DFT results

PBE predicts that a (11-20) slab of Al5P3As2 (space group #160) (film 5.9 angstroms in thickness) has a calculated direct gap Eg,dir of 0.288 eV.
PBEsol gives YSc2In2N5 (space group C2/m) a calculated direct gap Eg,dir of 1.451 eV.
HSE06@PBE predicts that a (10-10) slab of MgZnSe2 (space group #186) (film 3.6 angstroms in thickness) has a calculated direct gap Eg,dir of 3.410 eV.
r2SCAN gives α-cristobalite GeO2 (space group P41212) a calculated direct gap Eg,dir of 4.023 eV. As measured, GeO2 (rutile, P42/mnm) has a band gap of 4.68 eV (10 K, optical absorption).
PBEsol predicts that a (11-20) slab of MgZn3O4 (space group #156) (film 4.9 angstroms in thickness) has a calculated direct gap Eg,dir of 1.913 eV. Experiment gives MgZn3O4 (alloy, P63mc) a band gap of 3.83 eV (film, optical absorption).
vdW-DF-C09 predicts that a (110) slab of zinc blende GaAs (space group #216) (film 16.1 angstroms in thickness) has a calculated direct gap Eg,dir of 0.815 eV. Measurements on bulk GaAs (sphalerite, F-43m) find a band gap of 1.43 eV (at Γ).
PBEsol gives a sheet of NbSe2Br2 (space group P-1) (2 layers) a calculated direct gap Eg,dir of 0.946 eV.
HSE06 predicts that a (010) slab of SnSiO4 (space group #14) (film 9.1 angstroms in thickness) has a calculated direct gap Eg,dir of 3.761 eV.
LDA gives the (010) surface of Si2N2O (space group Cmc21) (8.3 Å film) a calculated direct gap Eg,dir of 2.893 eV.
HSE06@PBE gives chalcopyrite CaGeN2 a calculated direct gap Eg,dir of 4.064 eV.
LDA gives a (10-10) slab of Al5InSb6 (space group #157) (film 6.5 angstroms in thickness) a calculated direct gap Eg,dir of 0.919 eV.
LDA gives MoSTe (space group #186) a calculated direct gap Eg,dir of 1.263 eV.